MgPb4Se3Te2 [R-3m] was studied in DFT (LDA), where its hole mass (harmonic mean over directions) equals 0.140 m_e.
Within rev-vdW-DF2, SeO3 [Cmcm] (1 GPa) is found to have a computed band gap of 1.66 eV.
PtFe2Mn3 [P3m1] was studied in WC (remark: not the ground state), where its density of states within about 0.2 eV of the Fermi level equals 1.493 states/eV per atom, its spin polarisation near the Fermi level equals -9.24 % and its largest spin moment on one atom equals 3.238 μB.
Within CAM-B3LYP, Zr2SnS6 [P-3m1] (-1.2% biaxial strain in the (0001) plane) is found to have a computed band gap of 4.37 eV.
AgNi7 [Fmm2] was studied in DFT-PBEsol, where its magnetic moment equals 0.49 μB per atom.
PdSrH6 [R-3m] was studied in MACE-MPA-0+D3(BJ) (machine-learned potential), where its bulk modulus equals 46 GPa.
Within DFT-PBEsol, PuNaKCl6 [Cm] (under biaxial strain of +3% in the (001) plane) is found to have a largest spin moment on one atom of 4.280 μB, an energy relative to the unstrained cell of 0.934 meV/atom and a mean in-plane stress, positive in tension of 0.256 GPa.
Lu2AsTe [P3m1] was studied in PET-OMAD-S (machine-learned potential), where its shear modulus (Hill average) equals 22.43 GPa, its Young's modulus (Hill average) equals 59.50 GPa, its highest zone-centre vibration of the computed cell equals 183.4 cm⁻¹, its energy relative to the P63/mmc order equals 32.94 meV/atom, its Poisson's ratio (Hill average) equals 0.327 and its longitudinal speed of sound in a polycrystal equals 3.074 km/s.
Al2InBAs4 [Cm] was studied in MACE-MPA-0 (machine-learned potential), where its bulk modulus equals 67 GPa.
Ti7In4 [R-3m] (+0.5% uniaxial strain along [0001]) was studied in BEEF-vdW, where its density of states within about 0.4 eV of the Fermi level equals 1.317 states/eV per atom and its spin polarisation near the Fermi level equals -5.95 %.
Lu5HfN6 [C2/m] was studied in PET-OMat-S (machine-learned potential), where its lowest optical phonon at the zone centre (negative if imaginary) equals 108.9 cm⁻¹.
MoSiC2 [P-4m2] was studied in DFT (LDA) (remark: without LO-TO splitting), where its highest zone-center phonon equals 728 cm⁻¹.
Within DFT (r2SCAN), CuGe2SeTe2 [Imm2] is found to have a density of states within about 0.2 eV of the Fermi level of 0.445 states/eV per atom.
Within AM05, Rh3RuZr2Hf2 [P1] (remark: doubtful: it includes the strain energy of another functional's geometry) is found to have an energy relative to the Amm2 order with 40% unlike pairs of 27.44 meV/atom.
NbRh2Al6 [Fmmm] was studied in MACE-MPA-0 (machine-learned potential), where its formation energy equals -0.56 eV per atom.
SnZrSe2Te2 [P2/m] was studied in hybrid DFT (HSE06), where its computed band gap equals 0.00 eV.
Within r2SCANh, Be2CdMgSe4 [P3m1] is found to have a computed band gap of 2.66 eV.
Pb4Sc5 [C2/m] was studied in DFT (r2SCAN), where its formation energy equals -0.49 eV per atom.
Within DFT-PBEsol, SnCo8 [I4/mmm] (magnetic moments reversed on every other (001) plane) is found to have a computed band gap of 0.00 eV.
CuHgBrI [P3m1] was studied in DFT-PBEsol, where its volume equals 30.7 Å³ per atom.
PbGe2Cl6 [C2/m] was studied in hybrid DFT (HSE06), where its computed smallest direct gap equals 3.648 eV and its hole mass (harmonic mean over directions) equals 2.536 m_e.
Within DFT (LDA), Cu3Ni3Hf2 [R32] (remark: doubtful: it includes the strain energy of another functional's geometry) is found to have a formation energy of -0.35 eV per atom.
Pd7Ir [Fm-3m] was studied in SevenNet-l3i5 (machine-learned potential), where its lowest optical phonon at the zone centre (negative if imaginary) equals 80.92 cm⁻¹.
Within DFT-PBEsol, AgF2H [R-3m] is found to have an electron effective mass of 0.55 electron masses.
Within PBEsol+DMFT, inverse Heusler CoFe2Si [F-43m] (under biaxial strain of +1% in the (001) plane) is found to have a largest lasting moment of a d shell in the paramagnet of 2.403 μB and a largest instantaneous moment of a d shell of 2.648 μB.
Within r2SCAN+rVV10, CrIBr2 [C2] (magnetic moments reversed on every other (001) plane) is found to have a volume of 29.7 Å³ per atom.
MoReO6 [P4/mmm] was studied in BLYP, where its density of states within about 0.2 eV of the Fermi level equals 0.164 states/eV per atom.
SOBr2 [P21/m] was studied in r2SCAN+D4, where its computed smallest direct gap equals 2.759 eV.
Within DFT (r2SCAN), Ni3CoMgO8 [R-3m] is found to have a bulk modulus of 118 GPa.
RuLaC2 [Cmcm] was studied in BEEF-vdW, where its computed band gap equals 0.00 eV.
ZnS [Cmcm] was studied in r2SCAN+rVV10, where its volume equals 18.4 Å³ per atom. When ZnS (4-layer polytype, P63mc) is measured, the volume is 19.81 Å³/atom (diffraction).
Within DFT (r2SCAN), Ce2STeH2 [P-3m1] is found to have a density of states within about 0.2 eV of the Fermi level of 2.853 states/eV per atom, a spin polarisation near the Fermi level of 99.53 % and a largest spin moment on one atom of 0.861 μB.